DFT results

Crystal, Symmetry, Case, Method, Remark, Result, measured
In7Al, Fm-3m, -, DFT-HSE06, -, calculated band gap 0.00 eV, -
L12 Ni3Co, Pm-3m, +1.6% biaxial strain in the (001) plane, r²SCAN+rVV10, "doubtful: the cells may be in different spin or electronic states, so their differences needn't come from the stated change", volume 10.5 Å³ per atom, -
BaMg2Zn2, C2/m, -, DFT-PBEsol, -, mean distance from the Ba site to its 6 nearest neighbours 3.393 Å, -
K2CaI4, C2/m, -, DFT-PBEsol, -, volume 40.6 Å³ per atom, -
Mg2Pt3As, R-3m, on the lattice of Mg2Ni3As, DFT-PBEsol, -, calculated band gap 0.00 eV, -
1T-vanadium diselenide, -, +1% uniaxial strain along [0001], AM05+SOC, -, net moment 0.21 μB per atom, -
wurtzite gallium phosphide, -, -, DFT-PBEsol, -, volume 20.1 Å³ per atom, GaP (F-43m): volume = 20.24 Å³/atom (diffraction)
MgThI2Br4, C2/m, -, HSE06+D3(BJ), -, volume 35.5 Å³ per atom, -